CdI2-type MgI2 in P-3m1
functional: r2SCAN+D4
ΔE<sub>f</sub>: -1.2 eV/atom
experiment: formation enthalpy = -364 kJ/mol, or -1.258 eV/atom (298 K)

Mn3Ta2O8 in I41/a
functional: BLYP
average volume per atom: 13 Å³ per atom
experiment: volume = 11.81 Å³/atom (100 K, diffraction)

W in Im-3m
functional: vdW-DF3-opt2
average volume per atom: 16 Å³ per atom
experiment: volume = 15.85 Å³/atom (298 K, diffraction)

rock-salt ClK in Fm-3m
functional: vdW-DF3-opt2
C<sub>33</sub>: 51.3 GPa
C<sub>44</sub>: 6.2 GPa
C<sub>66</sub>: 6.2 GPa
experiment: C44 = 6.33 GPa (NaCl structure, single crystal, 298 K, adiabatic, ultrasonic)

TbMnO3 in Pnma
functional: DFT (PBE)
remark: 4f levels left out
calculated energy gap: 0.7 eV
experiment: smallest direct gap = 1.7 eV (single crystal, 295 K, ellipsometry)

argutite (GeO<sub>2</sub>)
functional: HSEsol
lattice parameter a: 4.373 angstrom
unit cell dimension c: 2.849 angstrom
experiment: a = 4.396 Å (298 K, X-ray powder diffraction)

chalcopyrite As<sub>2</sub>SnZn
functional: HSEsol
calculated energy gap: 0.7 eV
experiment: band gap = 0.73 eV (chalcopyrite, at Γ)

YAG (Al<sub>5</sub>O<sub>12</sub>Y<sub>3</sub>)
functional: revPBE+D3
remark: without LO-TO splitting
highest optical phonon frequency at Γ: 852 cm⁻¹
experiment: highest zone-centre phonon = 857 cm⁻¹ (garnet, powder, 300 K, Raman spectroscopy)

L12 Cu<sub>3</sub>Pd in Pm-3m
functional: B3LYP
lattice parameter a: 3.777 angstrom
experiment: a = 3.662 Å (α', ordered Cu3Au type)

AlSb in F-43m
functional: revPBE+D3
highest Γ-point phonon frequency including LO-TO splitting: 340 cm⁻¹
zone-centre longitudinal optic mode frequency: 340 cm⁻¹
experiment: zone-centre LO phonon = 340 cm⁻¹ (zincblende)

TbFeO3 in Pnma
functional: B3LYP
remark: in its own antiferromagnetic order; 4f moments left out
net magnetic moment μ: 0.0 μB/atom

Fe<sub>12</sub>O<sub>19</sub>Pb in P6<sub>3</sub>/mmc
functional: DFT (r2SCAN)
lattice parameter a: 5.863 angstrom
unit cell dimension c: 22.983 angstrom
experiment: a = 5.877, c = 23.02 Å (M-type hexagonal ferrite)